PBE gives a substitutional Bi impurity at the Si site (BiSi) (site 2 of 2) in ordered Si$_{0.75}$Ge$_{0.25}$O$_2$ (space group Cmmm) (substitution level 1/6) a substitution energy E$_{sub}$ of 7.19 eV. PBE predicts that the (1 1 0) facet of Mo (20.1 Å thick) has a γ$_{surf}$ of 2.86 J/m². Measurements on Mo (Im-3m) find a mean surface energy of 1.96 J/m² (solid at melting point). r2SCAN gives a (110) film of TiH$_2$ (thickness ≈ 8 Å) an electronic DOS in a window of about ±0.2 eV centered on the Fermi energy of 0.440 states/eV per atom. r2SCAN predicts that the (010) surface of Ag2PdO2 (space group Immm) (11.4 Å film) has a work function Φ of 4.82 eV. PBE predicts that a sheet of ordered NbSTe$_{0.25}$Se$_{0.75}$ (remark: doubtful) has a work function Φ of 5.75 eV. LDA predicts that NiPO3 (space group C2/m) (remark: not the ground state) has a max. atomic spin moment m$_s$ of 1.506 Bohr magnetons. PBEsol gives the (0 1 0) facet of GeSi$_2$N$_4$ (space group P2$_1$/m) (5.9 Å thick) a theoretical E$_g$ of 1.60 eV. PBEsol gives CoPtCu$_5$ (space group Cm) a magnetic moment of 0.24 μB/atom. PBE predicts that the (11-20) facet of YAlN$_2$ (space group P3m1) (3.5 Å thick) (remark: doubtful: it includes the strain energy of another functional's geometry) has a γ$_{surf}$ of 0.84 J/m². PBE predicts that a neutral H interstitial (H$_{\mathrm{i}}$) in ordered Mg$_{0.5}$Zn$_{0.5}$O (space group R-3m) (relative to the pure elements, supercell of 28 atoms) (remark: doubtful: it includes the strain energy of another functional's geometry) has a formation energy of 3.07 eV. PBE+D3(BJ) predicts that In4Se3S (space group Pm) has a cell volume per atom of 28.6 Å3/atom. LAK gives HfTaTiRuO$_8$ (space group P-1) a magnetic moment of 0.08 μB/atom. PBE+D3(BJ) gives a sheet of HfTe$_2$ (space group P-3m1) (2L) a nearest-neighbor distance averaged over all atoms of 2.874 angstrom, a thickness between the outermost atoms of 10.21 angstrom and a mean interlayer distance of 6.610 angstrom. PBE predicts that SnSi$_2$HfO$_8$ (space group Pmmm) has a harmonic average of the effective mass of holes over crystal directions of 1.535 m0. PBE gives Mg2TeS (space group P-4m2) a lattice parameter a of 4.323 angstrom and a lattice parameter c of 6.046 angstrom. HSE03 predicts that GeHf2SnSi2N8 (space group Pm) has a theoretical E$_g$ of 2.96 eV. LDA predicts that the (1 0 0) facet of Ba$_2$Ca$_5$ (space group C2/m) (19.7 Å thick) has an electronic DOS in a window of about ±0.2 eV centered on the Fermi energy of 1.258 states/eV per atom. r2SCAN gives the (0 1 0) facet of ordered Hf$_{0.5}$Zr$_{0.5}$O$_2$ (space group Pc) (10.1 Å thick) an E$_{vac}$ − E$_{VBM}$ of 7.35 eV. HSEsol predicts that Cu2GaAlO4 (space group P-3m1) has a theoretical maximum gap around the Fermi energy of 2.849 eV and a theoretical occupied-unoccupied gap of 2.849 eV. Measurements on CuAl0.5Ga0.5O2 (alloy, R-3m) find a band gap of 2.84 eV (optical absorption). PBEsol gives hexagonal CdSe a lattice parameter a of 4.308 angstrom, a lattice parameter c of 7.030 angstrom, a D$_{calc}$ of 5.626 g/cm3, a nearest-neighbor distance averaged over all atoms of 2.636 angstrom and an average distance between Se and its 4 nearest neighbours of 2.637 angstrom. In the lab, CdSe (P63mc) shows a = 4.3, c = 7.02 Å (hexagonal, single crystal) and a density of 5.66 g/cm³. r2SCAN predicts that Ta$_2$W$_2$CN$_3$ (space group Imm2) has an electronic DOS in a window of about ±0.2 eV centered on the Fermi energy of 0.247 states/eV per atom. PBEsol predicts that a substitutional Zn impurity at the Al site (ZnAl) in a sheet of AlBP$_2$ (substitution level 1/8) has a lattice parameter a of 3.428 angstrom, a lattice constant b of 6.375 angstrom, a thickness between the outermost atoms of 0.000 angstrom, an avg. dopant–NN distance (3 neighbors) of 2.214 angstrom and an areal strain based on area per atom of -0.791 %. MACE-MPA-0 (machine-learned potential) predicts that Zr substituting for Hf (8-fold site) in Hf5Si3N (space group P63/mcm) (1 in 20) has a substitution energy E$_{sub}$ of -0.13 eV. PBEsol predicts that the (1 0 0) facet of Zn$_2$Sn$_2$GeO$_8$ (space group C2/m) (15.6 Å thick) has a nearest-neighbor distance averaged over all atoms of 1.941 angstrom, a separation of the film's two opposite outermost atomic planes of 14.28 angstrom and a minimum nearest-neighbour distance of 1.874 angstrom. PBEsol gives a substitutional P impurity at the O site (PO) (4-fold site) in M'-YTaO$_4$ (P doping level: 6.25%) a max. atomic spin moment m$_s$ of 0.241 Bohr magnetons. r2SCAN+D3(BJ) predicts that Sb$_2$SeTe$_2$ (space group R3m) has a theoretical E$_g$ of 0.43 eV. When Sb2SeTe2 (alloy, R-3m) is measured, the band gap is 0.38 eV (4.2 K, infrared transmission). rev-vdW-DF2 gives a sheet of PbC$_2$O$_4$ (space group P-1) (2L) a harmonic average of the effective mass of holes over crystal directions of 1.861 m0. PBE+SOC gives W$_3$Ge$_2$Si$_4$ (space group C2/m) a theoretical E$_g$ of 0.00 eV. PET-MAD-S 1.6 (machine-learned potential) gives the (11-20) facet of Zr$_2$CN (space group R-3m) (9.8 Å thick) a γ$_{surf}$ of 3.20 J/m². GW (G0W0 from PBE) predicts that YGaAl$_2$O$_6$ (space group R3) has a theoretical E$_g$ of 6.08 eV. r2SCAN+rVV10 predicts that a substitutional Cr impurity at the Mo site (CrMo) (site 1 of 3) in ordered W$_{0.25}$Mo$_{0.75}$S$_{1.25}$Se$_{0.75}$ (space group Cm) (substitution level 1/6) (remark: doubtful) has a theoretical maximum gap around the Fermi energy of 0.737 eV and a theoretical occupied-unoccupied gap of 0.737 eV. r2SCAN+D3(BJ) gives a sheet of SnCuO$_2$ (space group P4mm) (2L) (remark: doubtful) a work function Φ of 5.21 eV.